Computed values

Mn2SiGe in P21, (100) surface, 9.2 Å film / PBE / computed band gap: 0.00 eV
Bi2Sb2SeTe2S3, 2D form / PBE0@PBE / computed band gap: 1.38 eV
HfTiSSe3 in Pm, no. 6 / PBE+D3(BJ) / computed band gap: 0.00 eV
pyrite IrS2 / PBEsol / computed band gap: 0.00 eV; vs expt.: IrS2 (Pnma): optical gap = 0.9 eV (298 K)
W2Mo in Cmme, (110) surface, 5.1 Å film / LDA / computed band gap: 0.00 eV
LiPt, (11-20) film, about 8 Å thick, with Au for the outermost Li / HSE06 / computed band gap: 0.00 eV
CaAl2Si2 (calcium aluminum silicide) in P-3m1, no. 164, (11-20)-oriented surface, d_slab = 4.1 Å / PBEsol / computed band gap: 0.69 eV; vs expt.: bulk CaAl2Si2 (CaAl2Si2 type, P-3m1): band gap = 0 eV (a metal, no gap)
Mg2CdZnS2O2 in Pm / revTPSS / computed band gap: 1.40 eV
ZrTiO4 (zirconium titanium oxide) in I-4m2, no. 119 / HSE06 / computed band gap: 3.77 eV; vs expt.: ZrTiO4 (alloy, Pbcn): band gap = 3.65 eV (diffuse reflectance at room temperature)
Mg3CdO4 (magnesium cadmium oxide) in P-43m, no. 215 / LDA / computed band gap: 1.92 eV
RhSi (rhodium silicide), (010)-oriented slab, slab thickness of about 9 Å / PBE / computed band gap: 0.00 eV
TiPtSe2Te2 in P3m1, no. 156, 2D form, 2-layer / PBE / computed band gap: 0.00 eV
YScCl6 (yttrium scandium chloride) in R3, no. 146 / HSE06 / computed band gap: 5.49 eV
Cd3S2Se in C2/m, no. 12 / PBEsol (remark: doubtful: the gap is so narrow that the bands may be crossed or inverted) / computed band gap: 0.04 eV
zinc-blende InP, (110)-oriented surface, d_slab = 8.4 Å / optB86b-vdW / computed band gap: 1.15 eV; vs expt.: bulk InP (sphalerite, F-43m): band gap = 1.35 eV (at Γ)
KO4Cl, (001) film, about 7 Å thick, with Se for the outermost O / HSE06@PBE / computed band gap: 2.35 eV
LiCrSSe in R3m, (11-20) surface, 7.2 Å film / AM05 / computed band gap: 0.00 eV
Ge2SSe in Pmc21, no. 26 / SCAN / computed band gap: 1.05 eV; vs expt.: Ge2SSe (alloy, Pnma): band gap = 1.28 eV (optical absorption)
antifluorite Mg2Ge in Fm-3m / PBE0 / computed band gap: 1.21 eV; vs expt.: band gap = 0.54 eV (antifluorite, 298 K, indirect)
Fe2AlB2 (iron aluminum boride) in Cmmm, no. 65, (100)-oriented surface, d_slab = 7.2 Å / PBEsol / computed band gap: 0.00 eV; vs expt.: bulk Fe2AlB2 (Cmmm): band gap = 0 eV (metallic, no gap)
InGa2Al2As5 (indium gallium aluminum arsenide) in Cm, no. 8, (010)-oriented surface, d_slab = 8.2 Å / PBE / computed band gap: 1.17 eV
Al2B3N5 in C2, no. 5, (100)-oriented surface, d_slab = 9.4 Å / HSE06@PBE / computed band gap: 4.95 eV
Sb8Te3S9, sheet / PBE0@PBE / computed band gap: 2.14 eV
KNi2Se2 (potassium nickel selenide) in I4/mmm, no. 139, (100)-oriented surface, d_slab = 5.8 Å / PBEsol / computed band gap: 0.00 eV; vs expt.: bulk KNi2Se2 (I4/mmm): band gap = 0 eV (metallic, no gap)
Sc3AlN4 (scandium aluminum nitride) in Pmmm, no. 47 / PBEsol0 / computed band gap: 2.00 eV
MnP-type PdGe in Pnma, (100) surface, 11.4 Å film / r2SCAN / computed band gap: 0.00 eV
GeCrTe3 in R-3, no. 148, 2D form, 1-layer / r2SCAN+D3(BJ) / computed band gap: 0.69 eV; vs expt.: bulk GeCrTe3 (R-3): band gap = 0.6 eV (indirect, approximate)
In2GaAlSe3S3 in P1, no. 1 / HSE06 / computed band gap: 0.88 eV
rucklidgeite (PbBi2Te4), 2D form, 2-layer / HSE06 / computed band gap: 0.95 eV; vs expt.: PbBi2Te4 (R-3m): band gap = 0.23 eV (an indirect gap, at 17 K, by angle-resolved photoemission, on a single crystal)
HfZrO4 in Pc, (010) surface, 15.1 Å film / HSE06@PBE / computed band gap: 5.30 eV
WZ AlAs / PBE0@PBE / computed band gap: 3.08 eV; vs expt.: AlAs (phase not stated): band gap = 2.23 eV (4 K, indirect)
Al4P3As in Cm, no. 8, (010)-oriented surface, d_slab = 7.8 Å / HSE06 / computed band gap: 2.02 eV